MACE-MPA-0 (machine-learned potential) gives Cu2ZnSnS4 (space group I-42m) (-1% uniaxial strain along [001]) an average volume per atom of 20.4 Å^3/atom. As measured, unstrained Cu2ZnSnS4 (I-4) has a volume of 20.02 Å³/atom (293 K, diffraction).

DFT (PBE) gives cubic BaTiO₃ (space group Pm3̄m) (at 3 GPa) a cell parameter a of 4.009 Å, a density of 6.008 g/cm^3, a mean distance to the closest neighbouring atom of 2.171 Å and an average of the 12 shortest interatomic distances from the Ba site of 2.835 Å. As measured, BaTiO3 (cubic perovskite, Pm-3m) at ambient pressure has a = 4 Å (approximate). As measured, BaTiO3 (cubic, Pm-3m) at ambient pressure has a density of 6.017 g/cm³ (above 393 K).

DFT-LDA gives PbZn₆S₇ (space group R3m) a hole effective mass (harmonic mean over directions) of 0.549 mₑ.

DFT (PBE) gives Ga5AlN6 (space group P3m1) (remark: without LO-TO splitting) a highest phonon wavenumber at q = 0 (without LO–TO splitting) of 756 cm^-1.

PBE+U gives RbBe₃CoF₉ (space group P6̄c2) a magnetization M of 0.21 μB/atom.

PBE0 predicts that WMoO₆ (space group P4/mmm) (P4/mmm order with 33% unlike pairs) (remark: doubtful: it includes the strain energy of another functional's geometry) has an energy difference ΔE with respect to the Fm3̄m ordered configuration of 0.041 meV per atom.

PBE+SOC gives a freestanding sheet of TaSe₂ (+2.4% biaxial strain in its plane) a work function Φ of 5.45 eV.

PBE+D3(BJ) gives SnMgO₂ (space group P4mm) (at 4 GPa) a cell parameter a of 3.814 Å, a unit-cell edge length c of 4.133 Å, a density of 4.835 g/cm^3, a mean distance to the closest neighbouring atom of 2.041 Å and an average of the 4 shortest interatomic distances from the Mg site of 1.992 Å.

DFT (PBEsol) gives TaCrCN (space group Pmm2) (at 4 GPa) (remark: doubtful) a mean density of states in a window of roughly ±0.2 eV centred on E_F of 0.190 states/eV per atom and a ⟨v_F⟩ of 2.840 10⁵ m/s.

DFT (PBEsol) predicts that a freestanding sheet of NbSe₂ (+1.2% biaxial strain in its plane) has a mean density of states in a window of roughly ±0.2 eV centred on E_F of 0.925 states/eV per atom, a strain energy per atom of 3.976 meV per atom and a mean in-plane stress (σ_xx + σ_yy)/2 (negative in compression) of 1.454 N/m.

GFN1-xTB (tight binding) predicts that AlB₃N₃P (space group Imm2) has an average electron effective mass of 0.86 mₑ.

DFT (PBE) gives AuTe₂Cl (space group Cmcm) (+0.5% uniaxial strain along [100]) a strain energy per atom of 0.178 meV per atom and a uniaxial stress (tension positive) of 0.395 GPa.

r2SCAN meta-GGA gives rock-salt LiI (at 2 GPa) an average volume per atom of 25.3 Å^3/atom. Experimentally, LiI (Fm-3m) at ambient pressure has a volume of 27.00 Å³/atom (diffraction).

HSE06@PBE predicts that LuGaO₃ (space group P6₃/mmc) has a calculated minimum direct band gap of 4.264 eV.

DFT (PBE) gives HfTiV₂O₈ (space group Cmm2) (-2.4% uniaxial strain along [100]) a magnetization M of 0.17 μB/atom.

DFT (PBE) predicts that K₅NaTe₃ (space group P6̄2m) (on the lattice of K5NaSe3) has a calculated minimum direct band gap of 1.426 eV.

DFT (PBE) gives RbKGeF6 (space group P3m1) a cell parameter a of 5.864 Å, a density of 3.502 g/cm^3 and a mean distance to the closest neighbouring atom of 2.084 Å.

PET-OMat-S (machine-learned potential) predicts that CrTiNbN₃ (space group P3̄m1) (P-3m1 order with 33% unlike pairs) has a transverse sound velocity v_t of the polycrystalline aggregate of 4.284 km/s and a Θ_D (elastic) of 665.2 K.

DFT-LDA predicts that CrMn₂GaN (space group P4/mmm) (-2% biaxial strain in the (001) plane) has an out-of-plane strain normal to (001) of 1.055 %.

EAM (force field) gives PdPtNi₆ (space group Pmm2) a Hill shear modulus of 59.86 GPa and a polycrystalline Young's modulus (Hill) of 161.8 GPa.

GW (G₀W₀@PBE) gives orthorhombic InS (space group Pnnm) (+4.5% shear strain between [100] and [001]) a calculated minimum direct band gap of 2.194 eV. In experiments on unstrained InS (orthorhombic, Pnnm), the smallest direct gap is 2.58 eV (single crystal, 10 K, optical absorption).

r2SCAN meta-GGA gives Ag2Nb3S6Te (space group Amm2) (-1.5% biaxial strain in the (001) plane) a cell parameter a of 8.098 Å, a lattice constant b of 9.822 Å, a unit-cell edge length c of 5.826 Å, a density of 5.836 g/cm^3, a mean distance to the closest neighbouring atom of 2.472 Å and a minimum first-shell coordination distance d_min of Ag of 2.507 Å.

r2SCAN+D4 predicts that Ga₆Se₅S (space group Cm) has a hole effective mass (harmonic mean over directions) of 0.302 mₑ.

DFT-LDA gives Sb₂S₃ (space group C2/m) a ΔH_f of -0.29 eV atom⁻¹. When Sb2S3 (Pnma) is measured, the formation enthalpy is -141.8 kJ/mol (298 K).